Calculated properties

- europium magnesium antimonide (EuMg$_{2}$Sb$_{2}$) (P-3m1): revPBE+D3 volume per atom 27.7 Å³ per atom [experiment: volume 29.49 Å³/atom (diffraction)]
- LaPdBi intermetallic (F-43m): vdW-DF2 volume per atom 30.9 Å³ per atom
- CsMnBr3 (P63/mmc): DFT (LDA) volume per atom 28.6 Å³ per atom [experiment: volume 32.76 Å³/atom (diffraction)]
- ε-FeSi: vdW-DF3-opt2 volume per atom 10.9 Å³ per atom
- indium iodide (InI) (Cmcm): r²SCANh volume per atom 38.0 Å³ per atom [experiment: volume 37.35 Å³/atom (diffraction)]
- AuCu3-type LaPd$_{3}$: HSEsol volume per atom 17.9 Å³ per atom [experiment: volume 18.98 Å³/atom (diffraction)]
- BaCuSF (P4/nmm): HSEsol volume per atom 18.4 Å³ per atom
- WAl$_{4}$ intermetallic (Cm): DFT-PBE volume per atom 16.2 Å³ per atom
- AgVO$_{2}$(IO$_{3}$)$_{2}$ (Pccn): r²SCAN+rVV10 volume per atom 13.4 Å³ per atom
- NiB (Cmcm): revPBE+D3 volume per atom 7.8 Å³ per atom [experiment: volume 8.02 Å³/atom (diffraction)]
- thorium silicide (Th$_{3}$Si$_{2}$) (P4/mbm): DFT-PBE volume per atom 25.6 Å³ per atom [experiment: volume 25.50 Å³/atom (diffraction)]
- barium bismuth iron sulfide (Ba$_{2}$BiFeS$_{5}$) (Pnma): DFT-r2SCAN volume per atom 27.1 Å³ per atom [experiment: volume 26.52 Å³/atom (293 K, diffraction)]
- rhombohedral Sb2Te3 (R-3m): vdW-DF-cx volume per atom 31.9 Å³ per atom [experiment: volume 31.97 Å³/atom (302 K, diffraction)]
- monazite CePO$_{4}$: r²SCAN+U, at 300 K with vibrations volume per atom 12.8 Å³ per atom [experiment: volume 12.45 Å³/atom (diffraction)]
- lithium beryllium fluoride (Li$_{2}$BeF$_{4}$) (R-3): optB86b-vdW volume per atom 11.0 Å³ per atom [experiment: volume 10.82 Å³/atom (diffraction)]
- rock salt MnO: AM05 volume per atom 10.4 Å³ per atom [experiment: volume 10.99 Å³/atom (diffraction)]
- rock salt TiC (Fm-3m): r²SCAN+D3 volume per atom 10.0 Å³ per atom [experiment: volume 10.13 Å³/atom (diffraction)]
- A15 Zr3Au (Pm-3n): vdW-DF-cx volume per atom 20.3 Å³ per atom [experiment: volume 20.64 Å³/atom (diffraction)]
- Ni2In-type MnPtGa: SCAN volume per atom 14.8 Å³ per atom [experiment: volume 15.08 Å³/atom (diffraction)]
- alpha-MoO$_{3}$: DFT-PBEsol volume per atom 13.8 Å³ per atom [experiment: volume 12.69 Å³/atom (diffraction)]
- VAu$_{2}$ intermetallic (Cmcm): PET-OMATPES (a learned potential that was trained on r²SCAN), at its own relaxed structure and not DFT's (remark: in space group I4/mmm) volume per atom 17.4 Å³ per atom [experiment: volume 15.93 Å³/atom (diffraction)]
- molybdenum sulfide (Mo$_{2}$S$_{3}$) (P2$_{1}$/m): DFT-PBE volume per atom 16.7 Å³ per atom [experiment: volume 16.48 Å³/atom (diffraction)]
- Ta4AlC3 (P63/mmc): PBE+D3 volume per atom 12.6 Å³ per atom [experiment: volume 12.64 Å³/atom (293 K, diffraction)]
- nickel silicide (Ni$_{31}$Si$_{12}$) (P321): DFT-PBE volume per atom 11.0 Å³ per atom [experiment: volume 11.01 Å³/atom (diffraction)]
- chromium silicide (Cr$_{5}$Si$_{3}$) (I4/mcm): HSE06+D3 volume per atom 12.8 Å³ per atom [experiment: volume 12.18 Å³/atom (diffraction)]
- alpha-ThSi2-type LaSi2 (I41/amd): LAK volume per atom 22.2 Å³ per atom
- beta1-Ni$_{3}$Si: rev-vdW-DF2 volume per atom 10.6 Å³ per atom
- BaH2 (Pnma): MACE-MPA-0 (a learned potential that was trained on PBE), at its own relaxed structure and not DFT's volume per atom 18.3 Å³ per atom [experiment: volume 18.54 Å³/atom (diffraction)]
- AlB2-type ScB$_{2}$: vdW-DF2 volume per atom 10.3 Å³ per atom [experiment: volume 10.08 Å³/atom (diffraction)]
- cesium copper sulfide (CsCuS$_{6}$) (P-1): revPBE+D3 volume per atom 24.4 Å³ per atom [experiment: volume 25.24 Å³/atom (diffraction)]
- CoP (Pnma): DFT-HSE06 volume per atom 11.1 Å³ per atom [experiment: volume 11.66 Å³/atom (diffraction)]
- orthorhombic Sb$_{2}$Se$_{3}$: DFT-HSE06 volume per atom 29.2 Å³ per atom [experiment: volume 26.92 Å³/atom (diffraction)]